formula; space group; system; theory; remark; result; expt.
Ti-Mo-Ir-Ag compound TiMo5IrAg; Pmm2; substitutional lead on the silver site, 1 in every 4 substituted; TM; doubtful: it includes the strain energy of another functional's geometry; substitution energy 0.05 eV; -
CaRuO3; R-3c; (11-20) surface, 11.0 Å film; HSE06; doubtful; ionisation energy 5.17 eV; -
NiAgCu2Al6; P3m1; Au substituting for Ni, 1 in 4; HSE06; -; substitution energy 1.19 eV; -
lead hafnate; R-3; (11-20) slab, 8.5 Å slab; PBEsol; -; calculated minimum direct energy gap 3.224 eV; bulk PbHfO3 (perovskite, Pbam): band gap 3.4 eV (optical measurement)
strontium iron gold oxide Sr2FeAuO6; R-3; (11-20) slab, 5.6 Å slab; PBEsol; not the ground state; magnetic moment per atom 0.30 Bohr magnetons per atom; -
ordered Cd0.25Zn0.75S0.75Se0.25; Cm; (010) slab, 7.8 Å slab; N12-SX; -; ionisation energy 6.60 eV; -
Ru-Co-Ni-Al compound Ru2CoNi3Al6; P3m1; neutral aluminum-on-nickel antisite (site 1 of 3), 36-atom supercell; vdW-DF2; -; density of states N(E) averaged over approximately EF ± 0.4 eV 0.400 states/eV per atom; -
InAl5P2As4; P1; neutral missing arsenic atom (site 3 of 4), 24-atom supercell; LDA; doubtful; "total magnetic moment per cell 0.001 μ_B; largest atomic spin magnetic moment 0.000 μ_B"; -
La-Ga compound La5Ga2; C2/c; -; r2SCAN; -; shortest interatomic distance 3.132 Å; -
zinc molybdenum fluoride ZnMoF6; -; substitutional iron on the molybdenum site in a sheet, 1 in every 4 substituted; HSE06; -; ionisation energy 7.65 eV; -
MgSc2O; R3m; -; MACE-MPA-0 (machine-learned potential); -; ΔHf -1.52 eV atom⁻¹; -
ordered Hf0.5Ti0.5Cr2; F-43m; neutral hafnium-on-titanium antisite, 24-site supercell, all Δμ = 0 relative to the elemental phases; PBEsol; -; energy of formation 0.07 eV; -